DFT results

## SnRhTi in F-43m
DFT (r2SCAN) results
volume: 19.3 Å^3/atom

## SnCd14Se16 in Cm
DFT (r2SCAN) results
volume: 29.0 Å^3/atom

## Pa4AuTl11F32 in P1
PBE0 results
volume: 20.3 Å^3/atom

## ZnCd3O4 in Pmn21
DFT (r2SCAN) results
volume: 12.8 Å^3/atom

## V12Ni8GeSi3 in R-3m
DFT (r2SCAN) results
volume: 12.6 Å^3/atom

## Rb2LiGdH6 in Fm-3m
r2SCAN+rVV10 results
volume: 16.6 Å^3/atom

## Cu3V3Li in Cmmm
DFT (r2SCAN) results
volume: 12.7 Å^3/atom

## Pb2Zr9C8 in P-3m1
DFT (r2SCAN) results
volume: 15.2 Å^3/atom

## Rh2Ni5O8 in P-1
r2SCAN+U results
volume: 9.9 Å^3/atom

## BaMgBeAl2N4 in I4/m
DFT (r2SCAN) results
volume: 11.8 Å^3/atom

## CdLi2GeO4 in P21
HSEsol results
volume: 11.6 Å^3/atom
experimental value: CdLi2GeO4 (Pmn21): volume 11.65 Å³/atom (diffraction)

## Sn2(CN2)3 in R3c
DFT (r2SCAN) results
volume: 15.5 Å^3/atom